Calculated properties

Crystal & Space group & Case & Method & Theoretical band-gap energy [eV] & expt. \\
\hline
Mo$_2$S$_3$Se$_5$W$_2$ & P3m1 & - & PW91 & 0.51 & - \\
brookite titania & Pbca & - & HSE03 & 3.51 & band gap 3.2 eV (brookite, direct) \\
AlTiBi2O6 & Fm-3m & P = 3 GPa & DFT-PBE & 0.00 & - \\
wurtzite zinc(II) selenide & - & - & HSE03 & 2.36 & band gap 2.83 eV (wurtzite) \\
CGe$_3$Si$_3$Sn & Amm2 & uniaxial [010] strain of -1% & DFT-PBE & 0.00 & - \\
GaIn$_3$P$_4$ & Amm2 & +1.12% shear, axes [100] and [010] & HSE06@PBE & 1.32 & In0.75Ga0.25P (P63mc): band gap 1.6 eV (nanostructure, 10 K, photoluminescence assigned to band-to-band emission) \\
bct indium & - & - & PBE+D3(BJ) & 0.00 & band gap 0 eV (a metal, no gap) \\
GeSiTi$_2$ & Pmmm & +1.5% shear, axes [010] and [001] & WC & 0.00 & - \\
FeLaO$_2$S & P4/mmm & - & RPBE & 0.00 & - \\
cubic germanium monotelluride & Fm$\bar{3}$m & - & HSE03 & 0.65 & GeTe (amorphous): optical gap 0.7 eV (amorphous) \\
tetragonal lithium indium oxide & - & +3.6% biaxial strain in (100), no Poisson relaxation & HSE06@PBE & 3.00 & LiInO2 (I41/amd): optical gap 4.0 eV (from a Tauc plot, at an unstated temperature, by diffuse reflectance, on a powder) \\
Cd2AsI & - & sheet & hybrid DFT (HSE06) & 1.02 & - \\